First-principles data

Measurements on unstrained LuH2 (cubic fluorite, Fm-3m) find a resistivity of 9.3 μΩ cm (295 K, four-probe resistivity). DFT-r2SCAN predicts that fluorite-type LuH2 (Fm-3m) (+1.5% shear strain between [001] and [110]) has a ρ(300 K) of 14 μΩ cm. PET-OMat-S (machine-learned potential) gives Al2CrN3 (C2/m) a volume of 9 Å³/atom. DD-PBE0 predicts that CdZn2STe2 (Imm2) has a calculated electronic band gap of 1.5 eV. DFT-r2SCAN predicts that LuTiSn (P4/nmm) has a ρ_calc of 8.244 g cm⁻³, a mean nearest-neighbor separation of 2.951 Å, an a of 4.214 Å, a unit-cell parameter c of 7.749 Å and a mean bond length between the Sn site and its 9 nearest neighbours of 2.993 Å. DFT-PBEsol predicts that CsInO2 (R3m) has a hole effective mass mh* harmonically averaged over directions of 0.873 m0, a Hill shear modulus of 36.00 GPa, a VRH Young's modulus of 95.37 GPa, an elastic stiffness c11 of 175.3 GPa and an elastic stiffness c12 of 71.46 GPa. HISS predicts that BaInAlGe2 (P3m1) has a frequency of the lowest Γ-point optical mode (negative values denote imaginary frequencies) of 53.23 cm⁻¹. DFT (LDA) gives Zr3Ti3Ge2As (P-62m) a near-Fermi-level density of states (DOS, window half-width ≈ 0.2 eV) of 0.396 states/eV per atom. SevenNet-l3i5 (machine-learned potential) gives La2Cu3Si (Pmm2) a volume of 21 Å³/atom. DFT-PBEsol gives Co3CdN (Pm-3m) a net magnetic moment μ of 0.6 μB per atom. DFT-PBEsol gives Sr3CuAg2As3 (R32) (remark: without LO-TO splitting) a highest-frequency Γ mode without LO–TO splitting of 225 cm⁻¹. DFT-r2SCAN gives ZrSi2 (Cmmm) a near-Fermi-level density of states (DOS, window half-width ≈ 0.2 eV) of 0.295 states/eV per atom, an orientationally averaged unscreened plasma frequency of 3.739 eV, a ρ0λ averaged over transport directions of 21.79 10⁻¹⁶ Ω m² and a ΔE (vs. Cmcm phase) of 102.3 meV/atom. rMS-RPBEl gives Ca2AlO4 (I4/mmm) a formation enthalpy of -2.6 eV/atom. Experimentally, unstrained RuO2 (P42/mnm) has a resistivity of 36.1 μΩ cm (single crystal, 300 K). DFT-PBEsol gives rutile-type ruthenia (applied [110]–[001] shear of +3.6%) a ρ(300 K) of 40 μΩ cm. HSE12s gives Ti2FeIr2PdAl2 (P-4m2) (+2% biaxial strain in the (001) plane, other dimensions held) a near-Fermi-level density of states (DOS, window half-width ≈ 0.2 eV) of 0.376 states/eV per atom, a spin polarization near the Fermi level of 25.57 % and a maximum local spin moment of 3.034 μB. DFT-r2SCAN predicts that YAlO3 (yttrium monoaluminate) (Imma) has an electron effective mass m* of 0.78 m0. DFT-HSE06 predicts that LaLu2Cu (P4mm) has a near-Fermi-level density of states (DOS, window half-width ≈ 0.4 eV) of 1.017 states/eV per atom. HSE12s predicts that SrSnHgO2Cl2 (Cm) has a calculated electronic band gap of 3.4 eV. LDA (VWN) gives ZrPtSe3Te (P3m1) a near-Fermi-level density of states (DOS, window half-width ≈ 0.2 eV) of 0.196 states/eV per atom. DFT-r2SCAN gives Na2GeClBr3 (Immm) a formation enthalpy of -1.3 eV/atom. GFN1-xTB (tight binding) predicts that ordered In0.25Ga0.75P (Pmm2) has a volume of 23 Å³/atom. DFT-HSE06 predicts that AgBiO2 (C2/m) has a calculated electronic band gap of 2.5 eV. DFT-HSE06 predicts that In2Al2PAs3 (P3m1) has a calculated electronic band gap of 1.6 eV. SCAN+rVV10 predicts that ScPd2Ga2 (P-3m1) has a volume of 17 Å³/atom. PET-MAD-S 1.6 (machine-learned potential) gives Ta3W2Ti (P3m1) an elastic stiffness c44 of 43.70 GPa, a ν_VRH of 0.368, a longitudinal sound speed in the polycrystalline material of 3.825 km/s, a transverse sound velocity vt of the polycrystalline aggregate of 1.749 km/s and a Debye temperature from elastic constants of 228.2 K.